{"formula": "skutterudite Sn₃Ir₂Te₃", "xc": "G0W0@r²SCAN", "electrons' onset of fast impact ionisation by G0W0 [eV]": 3.92, "theoretical band gap by G0W0, as the ionisation rates use it [eV]": 1.14, "holes' onset of fast impact ionisation by G0W0 [eV]": 3.9, "lifetime of electrons 15 eV above the conduction bottom by G0W0 [fs]": 0.59}
{"formula": "1T-titanium disulphide", "xc": "G0W0@r²SCAN", "electrons' onset of fast impact ionisation by G0W0 [eV]": 3.88, "theoretical band gap by G0W0, as the ionisation rates use it [eV]": 0.66, "holes' onset of fast impact ionisation by G0W0 [eV]": 3.2, "lifetime of electrons 15 eV above the conduction bottom by G0W0 [fs]": 0.37, "measured": "band gap 0.3 eV (give or take 0.1, an indirect gap, at an unstated temperature, by angle-resolved photoemission, on a nearly stoichiometric sample)"}
{"formula": "CaMg₂As₂ (calcium magnesium arsenide)", "sg": "P3̄m1", "xc": "G0W0@r²SCAN", "electrons' onset of fast impact ionisation by G0W0 [eV]": 5.88, "theoretical band gap by G0W0, as the ionisation rates use it [eV]": 2.49, "holes' onset of fast impact ionisation by G0W0 [eV]": 10.0, "lifetime of electrons 15 eV above the conduction bottom by G0W0 [fs]": 0.40}
{"formula": "In₂TeSe", "sg": "R3m", "xc": "G0W0@r²SCAN", "electrons' onset of fast impact ionisation by G0W0 [eV]": 5.05, "theoretical band gap by G0W0, as the ionisation rates use it [eV]": 1.04, "holes' onset of fast impact ionisation by G0W0 [eV]": 4.3, "lifetime of electrons 15 eV above the conduction bottom by G0W0 [fs]": 0.51}
{"formula": "3R-MoS2", "sg": "R3m", "xc": "G0W0@r²SCAN", "electrons' onset of fast impact ionisation by G0W0 [eV]": 4.91, "theoretical band gap by G0W0, as the ionisation rates use it [eV]": 1.15, "holes' onset of fast impact ionisation by G0W0 [eV]": 4.7, "lifetime of electrons 15 eV above the conduction bottom by G0W0 [fs]": 0.48}
{"formula": "ZnTiF₆ (zinc fluorotitanate)", "sg": "R3̄", "xc": "G0W0@r²SCAN", "electrons' onset of fast impact ionisation by G0W0 [eV]": 12.26, "theoretical band gap by G0W0, as the ionisation rates use it [eV]": 8.23, "lifetime of electrons 15 eV above the conduction bottom by G0W0 [fs]": 4.96}
{"formula": "Zr2Se3S3", "sg": "Pm", "xc": "G0W0@r²SCAN", "electrons' onset of fast impact ionisation by G0W0 [eV]": 5.46, "theoretical band gap by G0W0, as the ionisation rates use it [eV]": 1.55, "holes' onset of fast impact ionisation by G0W0 [eV]": 4.4, "lifetime of electrons 15 eV above the conduction bottom by G0W0 [fs]": 0.55}
{"formula": "InAlO₃ (indium aluminum oxide)", "sg": "P6₃/mmc", "xc": "G0W0@r²SCAN", "electrons' onset of fast impact ionisation by G0W0 [eV]": 13.01, "theoretical band gap by G0W0, as the ionisation rates use it [eV]": 4.83, "holes' onset of fast impact ionisation by G0W0 [eV]": 11.9, "lifetime of electrons 15 eV above the conduction bottom by G0W0 [fs]": 4.79}
{"formula": "SrSn₃S₄ (strontium tin sulfide)", "sg": "Pm", "xc": "G0W0@r²SCAN", "electrons' onset of fast impact ionisation by G0W0 [eV]": 5.01, "theoretical band gap by G0W0, as the ionisation rates use it [eV]": 1.29, "holes' onset of fast impact ionisation by G0W0 [eV]": 4.6, "lifetime of electrons 15 eV above the conduction bottom by G0W0 [fs]": 0.45}
{"formula": "2H-stannic sulfide", "sg": "P3̄m1", "xc": "G0W0@r²SCAN", "electrons' onset of fast impact ionisation by G0W0 [eV]": 5.06, "theoretical band gap by G0W0, as the ionisation rates use it [eV]": 2.45, "holes' onset of fast impact ionisation by G0W0 [eV]": 3.7, "lifetime of electrons 15 eV above the conduction bottom by G0W0 [fs]": 0.64, "measured": "band gap 2.1 eV (n-type)"}
{"formula": "YMoN₃ (yttrium molybdenum nitride)", "sg": "Pna2₁", "xc": "G0W0@r²SCAN", "electrons' onset of fast impact ionisation by G0W0 [eV]": 5.24, "holes' onset of fast impact ionisation by G0W0 [eV]": 3.1, "lifetime of electrons 15 eV above the conduction bottom by G0W0 [fs]": 0.67, "theoretical band gap by G0W0, as the ionisation rates use it [eV]": 1.94}
{"formula": "wurtzite lithium bromide", "sg": "P6₃mc", "xc": "G0W0@r²SCAN", "electrons' onset of fast impact ionisation by G0W0 [eV]": 11.89, "theoretical band gap by G0W0, as the ionisation rates use it [eV]": 7.97, "holes' onset of fast impact ionisation by G0W0 [eV]": 13.0, "lifetime of electrons 15 eV above the conduction bottom by G0W0 [fs]": 1.55, "measured": "LiBr (NaCl structure, Fm-3m): band gap 7.6 eV"}
{"formula": "HgHS", "sg": "P2₁/c", "xc": "G0W0@r²SCAN", "electrons' onset of fast impact ionisation by G0W0 [eV]": 6, "holes' onset of fast impact ionisation by G0W0 [eV]": 8.0, "lifetime of electrons 15 eV above the conduction bottom by G0W0 [fs]": 0.64, "theoretical band gap by G0W0, as the ionisation rates use it [eV]": 2.63}
{"formula": "RuSb12O20", "sg": "I23", "xc": "G0W0@r²SCAN", "electrons' onset of fast impact ionisation by G0W0 [eV]": 4.76, "theoretical band gap by G0W0, as the ionisation rates use it [eV]": 1.89, "holes' onset of fast impact ionisation by G0W0 [eV]": 5.4, "lifetime of electrons 15 eV above the conduction bottom by G0W0 [fs]": 0.68}
{"formula": "SrZrF₆ (strontium hexafluorozirconate)", "sg": "Cmme", "xc": "G0W0@r²SCAN", "electrons' onset of fast impact ionisation by G0W0 [eV]": 14.32, "theoretical band gap by G0W0, as the ionisation rates use it [eV]": 10.96, "lifetime of electrons 15 eV above the conduction bottom by G0W0 [fs]": 5.55}
{"formula": "Sc₂Ti₂O₇ (scandium titanium oxide)", "sg": "Fd3̄m", "xc": "G0W0@r²SCAN", "electrons' onset of fast impact ionisation by G0W0 [eV]": 7.13, "theoretical band gap by G0W0, as the ionisation rates use it [eV]": 4.15, "holes' onset of fast impact ionisation by G0W0 [eV]": 17.0, "lifetime of electrons 15 eV above the conduction bottom by G0W0 [fs]": 0.52}